Calculated properties

Compound & Space group & System & Functional & Remark & Result & experimental value \\
\hline
Ge3Si2C & Cm & +3% shear strain between [001] and [010] & DFT (PBEsol) & doubtful: the cells may differ in a second way, such as a distortion that only some of them made, so their differences needn't come from the stated change & average DOS within approximately ±0.4 eV of the Fermi level 0.103 states/eV per atom; strain energy per atom 2.153 meV atom⁻¹ & - \\
Mn$_2$O$_3$Sr & Cmmm & - & DFT (PBE) & doubtful: it includes the strain energy of another functional's geometry & formation energy -1.86 eV atom⁻¹ & - \\
Al$_3$C$_3$Sc & P6$_3$/mmc & biaxially strained by +2.25% in the (0001) plane & BLYP & - & cell volume per atom 12.6 Å^3/atom & unstrained Al3C3Sc (P63/mmc): volume = 11.68 Å³/atom (diffraction) \\
beta-silicon nitride & - & +1.5% uniaxial deformation along [0001] & DFT (PBE) & - & cell parameter a 7.640 Å; unit cell dimension c 2.969 Å; crystallographic density D$_x$ 3.104 g/cm^3; avg. NN distance r$_{NN}$ 1.744 Å; min. N–1NN distance 1.742 Å; largest N–ligand distance in the first coordination shell 1.759 Å & unstrained Si3N4 (β, P63/m): a = 7.59, c = 2.92 Å (powder, X-ray and electron diffraction), density = 3.2 g/cm³ (whisker) \\
B$_2$Fe$_2$MnNi & Fmm2 & - & DFT (PBEsol) & - & average DOS within approximately ±0.2 eV of the Fermi level 0.633 states/eV per atom; spin polarization ratio near the Fermi energy 9.71 %; maximum local spin moment 1.938 Bohr magnetons & - \\
wurtzite GaSb & P63mc & +1.2% uniaxial strain along [11-20] & DFT (PBEsol) & without LO-TO splitting & highest Γ-point phonon frequency 219 cm^-1 & GaSb (F-43m): highest zone-centre phonon = 226 cm⁻¹ (by Raman scattering, on a bulk sample) \\
ordered YSc$_{0.5}$In$_{0.5}$N$_2$ & R3m & biaxially strained by -3% in the (0001) plane & PET-MAD-S 1.6 (machine-learned potential) & - & cell volume per atom 12.7 Å^3/atom & - \\
HfSTe$_3$W & P3m1 & - & rVV10 & - & average DOS within approximately ±0.2 eV of the Fermi level 0.368 states/eV per atom & - \\
BiBrGa$_2$ & P$\bar{6}$m2 & - & r2SCAN+rVV10 & doubtful: it includes the strain energy of another functional's geometry & formation energy -0.16 eV atom⁻¹ & - \\
Mo & Im-3m & - & DFT (PBE) & - & B$_0$ 259 GPa & bulk modulus = 263 GPa (bcc, polycrystal) \\
RuNi & R-3m & +1.5% biaxial strain in the (0001) plane, other dimensions held & DFT (PBE) & - & avg. NN distance r$_{NN}$ 2.604 Å; min. Ru–1NN distance 2.604 Å; largest Ru–ligand distance in the first coordination shell 2.659 Å & - \\
tungsten trisulfide & P4/nmm & - & DFT-LDA & doubtful: it includes the strain energy of another functional's geometry & formation energy -0.16 eV atom⁻¹ & - \\
ilmenite-type lithium niobate & R$\bar{3}$ & - & DFT (PBE) & - & calculated lowest direct band-gap energy E$_{dir}$ 3.986 eV & LiNbO3 (R3c): smallest direct gap = 4.3 eV (single crystal, 298 K, direct transition) \\
O$_5$SnW & Pm & at p = 20 GPa & GW (G0W0@PBE) & - & calculated E$_g$ 1.89 eV & - \\
GaAl2Sb2As & Imm2 & +1% biaxial strain in the (001) plane & r2SCAN meta-GGA & - & cell parameter a 4.297 Å; b-axis lattice constant 12.87 Å; unit cell dimension c 5.940 Å; crystallographic density D$_x$ 4.470 g/cm^3; avg. NN distance r$_{NN}$ 2.545 Å; min. Ga–1NN distance 2.539 Å & - \\
C$_3$SiTaTi$_7$ & Cm & - & PET-OMAD-S (machine-learned potential) & - & lowest q = 0 optical phonon frequency ν$_{opt}$ (minus sign if imaginary) 58.15 cm^-1 & - \\